First-principles data

Compound  Space group  System  experiment  Method  Remark  Result
cadmium hafnate  R-3  -  -  HSE06  -  computed band gap 4.57 eV
AcSCl  F-43m  +1% biaxial strain in the (111) plane  -  r²SCAN  without LO-TO splitting  top zone-centre optical mode 220 cm⁻¹
Sc2CoAg  P4/mmm  at 3 GPa  -  GGA-PBEsol  -  magnetic moment 0.08 μB/atom
Al2ZrO5  Cmcm  -  -  GW (G0W0@r²SCAN)  -  computed Eg (direct) 7.325 eV
zinc blende Si0.5Ge0.5  F-43m  -  -  r²SCAN  -  volume 21.3 Å³/atom
Ga2AlN2P  P3m1  +2% biaxial strain in the (11-20) plane, other dimensions held  -  PET-OMAD-S (machine-learned potential)  -  E_strained − E_unstrained 10.64 meV/atom; ⟨σ∥⟩ (tension positive) 5.936 GPa
In2Ni2Te  P-6m2  -  -  HSE06  -  magnetic moment 0.18 μB/atom
InBAl3Sb5  Imm2  -  -  GGA-PBEsol  -  volume 27.7 Å³/atom
Al5InAs6  P-31m  -2% uniaxial strain along [1-100]  -  r²SCAN  -  mean lateral strain ε_lat 0.641 %
L12 VIr3  -  -  volume = 13.85 Å³/atom (diffraction)  SG4  -  volume 13.7 Å³/atom
Ba2RuZnO6  Fm-3m  -1% uniaxial strain along [111]  -  CHGNet 0.3.0 (machine-learned potential)  not the ground state  lowest optical phonon frequency at Γ (imaginary shown as negative) -72.77 cm⁻¹
CsRbScInO4  P2/m  -  -  r²SCAN  -  computed Eg (direct) 3.476 eV